BLYP gives S substituting for Se in chalcopyrite AgAlSe2 (I-42d) (1 in 16) a calculated largest spacing between adjacent energy levels near the Fermi level of 1.307 eV and a calculated HOMO-LUMO gap of 1.307 eV. As measured, undoped AgAlSe2 (I-42d) has a band gap of 2.55 eV.
DD-RSH-CAM gives tetragonal Ba4Zr3O10 (#139) a calculated largest spacing between adjacent energy levels near the Fermi level of 5.957 eV and a calculated HOMO-LUMO gap of 5.957 eV.
DFT-LDA predicts that the Se(Sc) defect in wolframite-type ScTaO4 (#13) (substitution level 1/4) has a calculated largest spacing between adjacent energy levels near the Fermi level of 1.957 eV and a calculated HOMO-LUMO gap of 0.251 eV.
r²SCAN+D3(BJ)-ATM predicts that rhombohedral Mg2HfSnO6 (#146) has a calculated largest spacing between adjacent energy levels near the Fermi level of 4.711 eV and a calculated HOMO-LUMO gap of 4.711 eV.